| crystal | space group | case | method | remark | result | experimental value |
|---|---|---|---|---|---|---|
| niccolite (nickel monoarsenide) | - | - | DFT (r2SCAN) | - | density of states within about 0.2 eV of the Fermi level 0.495 states/eV per atom; mean Fermi velocity 5.858 10⁵ m/s | - |
| Tl3TaSe4 (thallium tantalum selenide) | I-43m | same cell size and shape as Tl3TaS4 | DFT (r2SCAN) | - | theoretical band gap 2.27 eV | - |
| hcp Li | P63/mmc | - | PET-OMAD-S (machine-learned potential) | - | elastic constant C44 4.72 GPa; highest zone-centre vibration of the computed cell 326.1 cm⁻¹; Poisson's ratio (Hill average) 0.344; longitudinal speed of sound in a polycrystal 5.756 km/s; transverse speed of sound in a polycrystal 2.809 km/s; elastic Debye temperature 344.7 K | Debye temperature 355 K (hcp, calorimetric); Li (bcc, Im-3m): Poisson's ratio 0.359; Li (cubic, Im-3m): longitudinal speed of sound 5.868 km/s (0 K), transverse speed of sound 2.706 km/s (0 K) |
| hexagonal trilithium antimonide | - | - | HSE06@PBE | - | theoretical band gap 0.95 eV | band gap 1.0 eV (hexagonal, n-type photocathode) |
| B2NP | P3m1 | - | DFT (PBEsol) | without LO-TO splitting | highest zone-center phonon frequency 977 cm-1 | - |
| NiAs-type vanadium monophosphide | P6_3/mmc | - | DFT (PBE) | - | volume 13.4 Å³/atom | volume 13.62 Å³/atom (diffraction) |
| ZrAg2Zn | Fm-3m | same cell size and shape as ZrCu2Zn | r²SCAN+rVV10 | - | density of states within about 0.2 eV of the Fermi level 0.279 states/eV per atom; mean Fermi velocity 6.653 10⁵ m/s | - |
| Al3P2Sb | I-4m2 | (001) plane strained biaxially by -0.8% | DFT (PBEsol) | - | lattice constant a 4.001 Å; lattice constant c 17.19 Å; density 3.193 g/cm³; mean distance to the nearest neighbour 2.430 Å; shortest distance from Sb to its first shell of neighbours 2.600 Å; longest distance from Sb to its first shell of neighbours 2.600 Å | - |